{"formula": "ScSbSe2Te", "sg": "R3m", "xc": "r²SCAN", "remark": "doubtful: it includes the strain energy of another functional's geometry", "formation energy [eV atom⁻¹]": -0.90}
{"formula": "Ca2Pt3O8", "sg": "R-3m", "case": "neutral Ca vacancy (V_{Ca}), periodic cell with 26 atoms", "xc": "LDA", "remark": "doubtful: the moment doesn't fit the electron count, so bands are partly filled on this k-mesh", "net spin magnetisation per cell [Bohr magnetons]": 1.112, "largest atomic spin magnetic moment [Bohr magnetons]": 0.133}
{"formula": "YNbO4", "sg": "P2/c", "case": "(001) surface, 10.5 Å film", "xc": "GGA-PBEsol", "surface energy γ [J/m^2]": 1.02}
{"formula": "FeSO4F", "sg": "C2/c", "xc": "GGA-PBE", "remark": "not the ground state", "largest atomic spin magnetic moment [Bohr magnetons]": 4.240, "observed": "ordered moment = 4.32 μB (for Fe, 2 K, neutron powder diffraction)"}
{"formula": "B4 MgO", "case": "(10-10) surface, t_film = 11.4 Å", "xc": "LDA", "calculated band gap [eV]": 2.89, "observed": "bulk MgO (Fm-3m): band gap = 7.7 eV (approximate)"}
{"formula": "chalcopyrite LiInTe2", "sg": "I-42d", "case": "neutral In vacancy, 32-atom cell, from the pure elements", "xc": "r²SCAN+D3(BJ)-ATM", "remark": "doubtful: it includes the strain energy of another functional's geometry", "formation energy E_f [eV]": 3.37}
{"formula": "Bi2Sb2Se3TeS2", "sg": "Cm", "xc": "PBE+D3(BJ)", "crystal density [g/cm^3]": 6.615, "mean nearest-neighbour distance [Å]": 2.794, "lattice parameter along the a axis [Å]": 19.18, "unit cell dimension b [Å]": 4.086, "c lattice constant [Å]": 7.057, "β angle of the conventional unit cell [°]": 98.35}
{"formula": "ordered Hf0.75Ti0.25O2", "sg": "Immm", "xc": "CHGNet 0.3.0 (machine-learned potential)", "average volume per atom [Å3/atom]": 12.2}
{"formula": "PtNiAl2", "sg": "Pmn21", "case": "(100) surface, t_film = 4.1 Å", "xc": "GGA-PBE", "density of states within about 0.2 eV of the Fermi energy [states/eV per atom]": 0.526}
{"formula": "ordered PbS0.5Se0.5", "sg": "R-3m", "case": "(11-20) surface, t_film = 8.6 Å", "xc": "LAK", "calculated direct gap E_g,dir [eV]": 1.757, "observed": "bulk PbS0.5Se0.5 (alloy, Fm-3m): band gap = 0.33 eV (300 K)"}
{"formula": "FeSb3 skutterudite", "case": "Bi replacing Sb (Bi_{Sb}), on 1 of 24 sublattice sites", "xc": "GGA-PBE", "lattice parameter along the a axis [Å]": 9.198, "average distance from the impurity site to the 2 nearest atoms [Å]": 2.620, "volume change per atom [%]": 0.600}
{"formula": "zinc-blende Si0.5Ge0.5", "sg": "F-43m", "xc": "r²SCAN", "Hill shear modulus [GPa]": 62.86, "E_VRH [GPa]": 151.2, "enthalpy of mixing ΔH_mix with respect to pure Fd-3m silicon and Fd-3m germanium [meV per atom]": 22.53, "VRH Poisson's ratio": 0.203, "isotropic aggregate V_P [km/s]": 6.581, "polycrystalline transverse sound velocity [km/s]": 4.017}
{"formula": "ordered GaSe0.5S0.5", "sg": "P3m1", "case": "2D slab, 3-layer slab", "xc": "HSE06@PBE", "calculated direct gap E_g,dir [eV]": 2.146}
{"formula": "NbW3Se7S", "sg": "Pm", "xc": "r²SCAN+D3(BJ)", "remark": "doubtful: the cell and its end members may not have kept one structure", "energy relative to the composition-weighted average of NbW3Se8 and NbW3S8 in their Pm forms [meV per atom]": 10.88}
{"formula": "W3Ge2Si4", "sg": "C2/m", "case": "(110) surface, t_film = 7.6 Å", "xc": "PBE+SOC", "vacuum work function [eV]": 4.26}
{"formula": "Ca2NCl", "sg": "R-3m", "case": "(11-20) surface, t_film = 5.4 Å", "xc": "HSE06@PBE", "calculated band gap [eV]": 1.51}
{"formula": "chalcopyrite ZnSnSb2", "case": "In replacing Sn (In_{Sn}), on 1 of 8 sublattice sites", "xc": "GGA-PBEsol", "lattice parameter along the a axis [Å]": 6.258, "c lattice constant [Å]": 12.64, "average distance from the impurity site to the 4 nearest atoms [Å]": 2.805, "volume change per atom [%]": -0.489}
{"formula": "ordered Hf0.125Ti0.875Si", "sg": "Pm", "case": "neutral Si vacancy (V_{Si}) (site 1 of 8), pure-element reservoirs, 32-atom supercell", "xc": "PET-MAD-S 1.6 (machine-learned potential)", "formation energy E_f [eV]": 2.32}
{"formula": "BiNbO4", "sg": "I41/amd", "xc": "GGA-PBEsol", "static ε_r": 88.1, "observed": "BiNbO4 (phase not stated): static permittivity = 43 (ceramic, at microwave frequency)"}
{"formula": "Ni5Pt3GeSi7", "sg": "Pm", "xc": "r²SCAN", "calculated band gap [eV]": 0.00}
{"formula": "Hf2ZrSe6", "case": "2D slab", "xc": "GGA-PBEsol", "ionization potential [eV]": 5.48}
{"formula": "beta-brass (CuZn)", "sg": "Pm-3m", "case": "(110) surface, 18.8 Å film", "xc": "revPBE+D3(BJ)", "vacuum work function [eV]": 4.46}
{"formula": "altaite (PbTe)", "case": "(001) surface, t_film = 13.1 Å", "xc": "HSE06@PBE", "CBM depth below vacuum [eV]": 3.36, "observed": "PbTe (Fm-3m): electron affinity = 4.6 eV"}
{"formula": "LaIrSi3", "sg": "I4mm", "case": "neutral Ir vacancy (V_{Ir}), periodic cell with 25 atoms", "xc": "r²SCAN", "mean outward NN displacement Δr around the defect [Å]": -0.018, "maximum displacement of a host atom from its unrelaxed position [Å]": 0.254}